Calculated properties

| crystal | space group | case | theory | remark | result | measured |
|---|---|---|---|---|---|---|
| trigonal ordered In₀.₇₅Ga₀.₂₅As | P3m1 | - | r2SCAN | - | formation enthalpy -0.37 eV per atom | - |
| Fe2SbAsS2 | Pc | (010) surface, 5.8 Å film | MACE-MPA-0 (machine-learned potential) | - | surface formation energy 0.74 J m⁻² | - |
| rhombohedral AlB₃P₂As₂ | R3m | (112̄0) face, 3.4-Å-thick slab | LDA | - | electron affinity 4.43 eV | - |
| alpha-Fe | - | - | LDA | doubtful: the cell isn't fully relaxed | bulk modulus B0 287 GPa | bulk modulus 162 GPa (high-pressure X-ray diffraction) |
| epsilon-FeSi-type NiSi | - | - | PBEsol | - | length of lattice vector a 4.476 angstrom; mass density 6.428 g/cm^3; mean nearest-neighbour distance 2.347 angstrom; minimum interatomic distance 2.347 angstrom | NiSi (orthorhombic, Pnma): density 5.97 g/cm³ (calculated from X-ray lattice constants) |
| trigonal Mg₂ZnO₃ | P3̄m1 | - | PBEsol | - | length of lattice vector a 2.997 angstrom; c-axis lattice parameter 7.307 angstrom; mass density 4.733 g/cm^3; mean nearest-neighbour distance 2.107 angstrom; minimum interatomic distance 2.098 angstrom | - |
| inverse Heusler Mn₂RuSi | - | neutral Ru antisite on the Si site, 32-atom cell, μi = μi(pure element) | MACE-MPA-0 (machine-learned potential) | - | ΔEf 2.27 eV | - |
| rhombohedral TiNbRu₄Al₂ | R3̄m | Hf-on-Nb substitution, site fraction 1/4 | LDA | doubtful | near-Fermi-level density of states (DOS, window half-width ≈ 0.4 eV) 0.546 states/eV per atom | - |
| HfWN2 | P-6m2 | (11-20) surface, 4.4 Å film | PBE | - | mean nearest-neighbour distance 2.103 angstrom; slab thickness d between the centres of the outermost atoms 2.983 angstrom; minimum interatomic distance 2.031 angstrom | - |
| Nb | - | - | PBE | - | volume per atom 18.0 Å3/atom | volume 17.98 Å³/atom (diffraction) |
| AlB2P3 | P3m1 | (11-20) surface, 5.1 Å film | PBE | - | electron work function 5.30 eV | - |
| rhombohedral ordered ScGa₀.₅Al₀.₅O₃ | R3 | Si-on-Ga substitution, site fraction 1/4 | r2SCAN | - | length of lattice vector a 5.060 angstrom; c-axis lattice parameter 13.83 angstrom; mean dopant–neighbour distance over the 6 closest atoms 1.832 angstrom; lattice volume change on a per-atom basis -0.987 % | - |
| CdSnTe3 | R3m | (11-20) surface, 8.7 Å film | PBE+D3(BJ) | - | E_vac − E_VBM 4.79 eV | - |
| monoclinic ordered MgSi₀.₅Ge₀.₅O₃ | Cm | - | rigid-ion Morse (force field) | - | volume per atom 9.9 Å3/atom | - |
| monoclinic ordered Bi₂S₁.₅Se₁.₅ | C2/m | atomically thin sheet, 2L | PBE0@PBE | - | calculated direct gap Eg,dir 1.603 eV | - |
| monoclinic ordered In₀.₅Ga₀.₅As₀.₇₅P₀.₂₅ | Cm | - | SevenNet-l3i5 (machine-learned potential) | - | volume per atom 25.9 Å3/atom | - |
| monoclinic Cs₆InAs₃ | P2₁/m | - | PBE | - | electron band mass 0.19 m_e | - |
| monoclinic NiPS₃ | C2/m | atomically thin sheet, 2L | r2SCAN+rVV10 | not the ground state | E_vac − E_VBM 5.64 eV | NiPS3 (C2/m): ionisation energy 6.2 eV (UV photoelectron spectroscopy) |
| monoclinic Ir₃TeSe₅ | Cm | - | r2SCAN | - | formation enthalpy -0.39 eV per atom | - |
| tetragonal KLaTi₂O₆ | P4/mmm | Hf-on-La substitution, site fraction 1/4 | mBJ | doubtful | net μ_spin per cell 1 μ_B | - |
| trigonal Ni₂In₃ | P3̄m1 | (0001) face, 10.7-Å-thick slab | PBE | - | surface formation energy 0.98 J m⁻² | - |
| orthorhombic CoPtAl₂ | Pmc2₁ | (010) face, 15.5-Å-thick slab | LDA | doubtful: it includes the strain energy of another functional's geometry | surface formation energy 2.27 J m⁻² | - |
| body-centered tetragonal C | - | neutral interstitial F, 32-atom cell, μi = μi(pure element) | PBE | doubtful: it includes the strain energy of another functional's geometry | ΔEf 8.36 eV | - |
| orthorhombic TiGeO₄ | Cmmm | - | PBE | - | volume per atom 10.3 Å3/atom | - |